Tm₄AsS₃ (Pm3̄m); r2SCAN+rVV10; E_form: -2.15 eV atom⁻¹
Zr₃PdGa₃ (C2/m); DFT-r2SCAN; E_form: -0.73 eV atom⁻¹
MgAl₂Se₂S₂ (R3̄m); DFT-r2SCAN; E_form: -1.20 eV atom⁻¹
K2Ga4O7 (P-31m); r2SCAN+rVV10; E_form: -2.12 eV atom⁻¹
BiZn₂VO₆ (Pnma); DFT-r2SCAN; E_form: -1.91 eV atom⁻¹
Sr₂Ca(BO₃)₂ (C2/m); DFT-HSE06; E_form: -2.96 eV atom⁻¹
tetragonal SrTiO3 (I4/mcm); DFT-r2SCAN; E_form: -3.45 eV atom⁻¹; vs expt.: SrTiO3 (cubic, Pm-3m): formation enthalpy -1684 kJ/mol
Sr₂As (I4/mmm); DFT-r2SCAN; E_form: -1.05 eV atom⁻¹
B2 RhGa (Pm-3m); r2SCAN+rVV10; E_form: -0.74 eV atom⁻¹; vs expt.: formation enthalpy -146 kJ/mol (give or take 0.024, by direct synthesis calorimetry)
Hg13Cd2 (R-3m); DFT-r2SCAN; E_form: 0.04 eV atom⁻¹
ZrPt₂In₇ (I4/mmm); DFT-r2SCAN; E_form: -0.48 eV atom⁻¹
ScZn₈In₇P₈S₈ (R3m); B3LYP; E_form: -0.71 eV atom⁻¹
Sr₂MoO₅ (P1); DFT-HSE06; E_form: -2.58 eV atom⁻¹
Ir3Zn (R-3m); DFT-r2SCAN; E_form: -0.07 eV atom⁻¹
MnGa₂ (P4/mmm); DFT-r2SCAN; E_form: -0.16 eV atom⁻¹
chalcopyrite-ordered Ga₂SbAs; r2SCAN+rVV10; E_form: -0.31 eV atom⁻¹
Li₂AgSn (F4̄3m); DFT-r2SCAN; E_form: -0.37 eV atom⁻¹
La₃ZrPd₁₂ (P4/mmm); DFT-r2SCAN; E_form: -0.82 eV atom⁻¹
NiGa₇Al₈Sb₁₆ (P1); DFT-PBEsol; E_form: -0.08 eV atom⁻¹
YPaO4 (I41/amd); DFT-r2SCAN; E_form: -4.02 eV atom⁻¹
Zr2MnIr3 (R-3m); DFT-r2SCAN; E_form: -0.80 eV atom⁻¹
BaMg₂F₆ (P4/mmm); DFT-r2SCAN; E_form: -3.92 eV atom⁻¹
YMg₂Ga₄ (C2/c); DFT-r2SCAN; E_form: -0.39 eV atom⁻¹
NaAsF₆ (Fm3̄m); r2SCAN+rVV10; E_form: -2.59 eV atom⁻¹
Ba₃OsN₃ (P6₃/m); DFT-r2SCAN; E_form: -0.70 eV atom⁻¹
MgCrO4 (I41/a); DFT-r2SCAN; E_form: -2.16 eV atom⁻¹; vs expt.: MgCrO4 (phase not stated): formation enthalpy -318.3 kcal/mol
Sm₂As₄O₉ (P1̄); PBE0; E_form: -2.12 eV atom⁻¹
Nb₅Se₄ (I4/m); r2SCAN+rVV10; E_form: -0.82 eV atom⁻¹
MnP-type IrSi; DFT-r2SCAN; E_form: -0.73 eV atom⁻¹; vs expt.: formation enthalpy -134 kJ/mol (298 K)
NiPdAl₂ (P4/mmm); DFT-r2SCAN; E_form: -0.77 eV atom⁻¹
In₃Se₄ (P3̄m1); vdW-DF3-opt2; E_form: -0.43 eV atom⁻¹
Sn15GeO32 (Fmmm); r2SCANh; E_form: -1.85 eV atom⁻¹